PBEsol gives monoclinic ordered In0.75Ga0.25As0.75Sb0.25 (Pm) (uniaxial strain ε = -1.5% along [001]) (remark: doubtful: differences from other cells or methods may come from unequal k-meshes, smearings or other settings; without LO-TO splitting) a highest optical phonon frequency at Γ of 224 1/cm. PBEsol predicts that trigonal Sr3Ag2Mg2P4 (P-3m1) (biaxially strained by +2% in the (10-10) plane) (remark: without LO-TO splitting) has a highest optical phonon frequency at Γ of 322 1/cm. PBEsol gives tetragonal NaAg4I5 (I4/mmm) (remark: without LO-TO splitting) a highest optical phonon frequency at Γ of 177 1/cm. When BaO (Fm-3m) is measured, the highest zone-centre phonon is 146 cm⁻¹ (infrared TO mode). PBEsol gives cubic barium oxide (F-43m) (remark: without LO-TO splitting) a highest optical phonon frequency at Γ of 270 1/cm. r2SCAN gives orthorhombic ordered Cs0.5Na0.5Li2As0.5P0.5 (Pmm2) (remark: without LO-TO splitting) a highest optical phonon frequency at Γ of 467 1/cm. Stillinger-Weber (force field) predicts that trigonal Cd3Hg3S2Se4 (P3m1) (remark: without LO-TO splitting) has a highest optical phonon frequency at Γ of 359 1/cm. r2SCAN gives orthorhombic ordered Mg0.4Zn0.6O (Imm2) (remark: without LO-TO splitting) a highest optical phonon frequency at Γ of 594 1/cm. r²SCAN+D3(BJ) predicts that α-Bi2SeO5 (Aem2) (+1.6% uniaxial strain along [001], other dimensions held) (remark: without LO-TO splitting) has a highest optical phonon frequency at Γ of 816 1/cm. PET-OMat-S (machine-learned potential) predicts that tetragonal RuNi2Al3 (P4/mmm) (remark: without LO-TO splitting) has a highest optical phonon frequency at Γ of 369 1/cm. r2SCAN gives PtAg3 (Pm-3m) (+3% uniaxial strain along [111], other dimensions held) (remark: doubtful: differences from other cells or methods may come from unequal k-meshes, smearings or other settings; without LO-TO splitting) a highest optical phonon frequency at Γ of 167 1/cm. In the lab, ZrS2 (P-3m1) shows a highest zone-centre phonon of 335 cm⁻¹ (Raman at room temperature). r²SCAN+D3(BJ) gives rhombohedral zirconium disulfide (R-3m) (remark: without LO-TO splitting) a highest optical phonon frequency at Γ of 354 1/cm. r2SCAN gives monoclinic ZnSeF (C2) (biaxially strained by +2.4% in the (001) plane) (remark: without LO-TO splitting) a highest optical phonon frequency at Γ of 505 1/cm. r2SCAN gives Cd3Zn2Se3STe (Cm) (+2% uniaxial strain along [010], other dimensions held) (remark: without LO-TO splitting) a highest optical phonon frequency at Γ of 292 1/cm. PBEsol gives Nb2MoZn (P4/mmm) (-0.75% uniaxial strain along [110]) (remark: without LO-TO splitting) a highest optical phonon frequency at Γ of 255 1/cm. PBEsol predicts that Cu2CdSiS4 (Pmn21) (+1.5% uniaxial strain along [010]) (remark: without LO-TO splitting) has a highest optical phonon frequency at Γ of 508 1/cm. PET-OMat-S (machine-learned potential) gives tetragonal TaAgPtZn (I-4m2) (with the lattice vectors of TaRhPtZn) (remark: without LO-TO splitting) a highest optical phonon frequency at Γ of 206 1/cm. r2SCAN predicts that ZrMo2SiC4 (P3m1) (+1% biaxial strain in the (10-10) plane) (remark: without LO-TO splitting) has a highest optical phonon frequency at Γ of 749 1/cm. r2SCAN gives orthorhombic ordered Ba0.75Sr0.25HfO3 (Amm2) (biaxially strained by +2.4% in the (001) plane) (remark: without LO-TO splitting) a highest optical phonon frequency at Γ of 803 1/cm. PBEsol predicts that In3AlP4 (I-42m) (-2.4% biaxial strain in the (100) plane) (remark: without LO-TO splitting) has a highest optical phonon frequency at Γ of 425 1/cm. r2SCAN predicts that tetragonal PtRhB2 (I-4m2) (remark: without LO-TO splitting) has a highest optical phonon frequency at Γ of 801 1/cm. HSE06 gives orthorhombic ordered PbSe0.25S0.5Te0.25 (Pmmm) (remark: without LO-TO splitting) a highest optical phonon frequency at Γ of 200 1/cm. PBEsol gives monoclinic LaAuSe2 (C2/m) (biaxially strained by -3% in the (001) plane) (remark: without LO-TO splitting) a highest optical phonon frequency at Γ of 232 1/cm. vdW-DF3-opt1 predicts that rhombohedral tantalum monoxide (R-3m) (under 4 GPa) (remark: without LO-TO splitting) has a highest optical phonon frequency at Γ of 354 1/cm. LDA gives trigonal CsScCdBr6 (P312) (remark: without LO-TO splitting) a highest optical phonon frequency at Γ of 266 1/cm.